When Ti2BN (space group Cmcm) is calculated with PBEsol, the V/N is 9.9 Å³/atom. When Cu2Ni3La (space group P6/mmm) (-2.4% biaxial strain in the (0001) plane) is calculated with optB88-vdW, the V/N is 14.6 Å³/atom. When PbZnF6 (space group R-3) (+1% uniaxial strain along [1-100]) is calculated with r2SCAN, the V/N is 13.9 Å³/atom. Experiment gives unstrained PbZnF6 (R-3) a volume of 13.86 Å³/atom (diffraction). When ordered Hf0.5Zr0.5In0.5Ga0.5 (space group P4mm) is calculated with r2SCAN, the V/N is 20.0 Å³/atom. We ran r2SCAN+D3(BJ) on Sn3S3Se2Te (space group R3) and found that its V/N is 25.7 Å³/atom. We ran r2SCAN on Tl3YLa2Se6 (space group C2/m) and found that its V/N is 31.3 Å³/atom. When 4H-SiC (space group P63mc) (+2.4% uniaxial strain along [11-20]) is calculated with LDA, the V/N is 10.4 Å³/atom. When unstrained SiC (R3m) is measured, the volume is 10.36 Å³/atom (diffraction). When TiGeO4 (space group C2/m) is calculated with rigid-ion Morse (force field), the V/N is 10.8 Å³/atom. When discandium carbide (Sc2C) (space group R-3m) is calculated with r2SCAN, the V/N is 17.7 Å³/atom. We ran r2SCAN on ordered Cd0.75Zn0.25Se0.75Te0.25 (space group Cm) and found that its V/N is 28.7 Å³/atom. We ran mBEEF on TiRhSi (space group Pnma) and found that its V/N is 14.1 Å³/atom. We ran rVV10 on MoNbSe2Te2 (space group P3m1) and found that its V/N is 24.8 Å³/atom. We ran r2SCAN on BiTlAu2Cl6 (space group R-3) (remark: doubtful: it relaxed to a cell whose proportions differ from the given one's by over 8%) and found that its V/N is 30.6 Å³/atom. When dititanium nitride (Ti2N) (space group Pmmn) is calculated with PBEsol, the V/N is 12.2 Å³/atom. As measured, Ti2N (I41/amd) has a volume of 12.58 Å³/atom (diffraction). We ran PET-MAD-S 1.6 (machine-learned potential) on SiGe4C (space group P3m1) and found that its V/N is 18.7 Å³/atom. When SnCuAu (space group Imm2) is calculated with HISS+SOC, the V/N is 18.9 Å³/atom. When NaGeP (space group R3m) is calculated with N12, the V/N is 21.2 Å³/atom. We ran r2SCAN+D3(BJ) on AgAuBr2Cl2 (space group P-1) (-4.5% biaxial strain in the (001) plane) and found that its V/N is 24.9 Å³/atom. When WVSi2 (space group P4mm) is calculated with AM05, the V/N is 13.2 Å³/atom. When Ru4Nb5Hf3 (space group I4/mmm) is calculated with N12, the V/N is 16.9 Å³/atom. When Y3LaCa3O9 (space group R3) is calculated with PBEsol, the V/N is 15.3 Å³/atom. When TaSi3CGe3 (space group Pmm2) is calculated with GFN1-xTB (tight binding), the V/N is 19.3 Å³/atom. We ran PBEsol on ordered Ba0.5Sr0.5In0.75Ga0.25Al (space group I4mm) and found that its V/N is 28.2 Å³/atom. When Tl2Pb2S3 (space group C2/m) (+2% biaxial strain in the (001) plane) is calculated with rVV10, the V/N is 29.9 Å³/atom. When Sc2AgLiS4 (space group I-4) is calculated with r2SCAN+D3(BJ)-ATM, the V/N is 23.1 Å³/atom. We ran r2SCAN on NiPt2Ge (space group Fmmm) and found that its V/N is 13.9 Å³/atom. We ran r2SCAN on ordered ZrRhAs0.5P0.5 (space group P-4m2) and found that its V/N is 18.1 Å³/atom. When 2H-indium monoarsenide is calculated with HISS, the V/N is 27.9 Å³/atom. Measurements on InAs (F-43m) find a volume of 27.79 Å³/atom (diffraction). We ran r2SCAN on Cd2CaCs2Se4 (space group C2/m) and found that its V/N is 32.5 Å³/atom. When Al2NP (space group Pmc2_1) is calculated with PET-OMat-S (machine-learned potential), the V/N is 15.0 Å³/atom. We ran r2SCAN on RaLi2SiS4 (space group I-42m) and found that its V/N is 23.0 Å³/atom. We ran PBEsol on GaMg3Ca2 (space group R-3m) and found that its V/N is 25.2 Å³/atom.